Computed values

According to HSE06, Co₂ScZr in Fm-3m has a calculated energy gap of 0.00 eV.

At the PET-OMAD-S+D3(BJ) (machine-learned potential) level, Al₂Se₃Te₂Zn₂ in P-3m1 shows a K_0 of 46 GPa.

According to HSE06, Ba₂CoCu₂O₂S₂ in I4/mmm (P = 6 GPa) has a maximum site-projected spin moment of 2.413 μB. Experiment gives Ba2CoCu2O2S2 (I4/mmm) at ambient pressure an ordered moment of 4.45 μB (for Co, powder neutron diffraction).

At the r2SCAN level, AgC₂K in P4/mmm (remark: without LO-TO splitting) shows a highest-frequency Γ mode without LO–TO splitting of 2014 1/cm. In the lab, AgC2K (P4/mmm) shows a highest zone-centre phonon of 1963 cm⁻¹ (Raman).

At the PBEsol level, AuMo in P2₁/m (remark: doubtful) shows a density of states within about 0.2 eV of the Fermi energy of 0.544 states/eV per atom.

According to PET-MAD-S 1.6 (machine-learned potential), Bi₂F₈KRb in C2/m has a K_0 of 49 GPa.

According to r2SCAN+SOC, AgPdSc₂ in P4/mmm has a calculated energy gap of 0.00 eV.

According to LDA, AlAsIn₂P₂ in P3m1 has a calculated direct gap E_g,dir of 0.753 eV.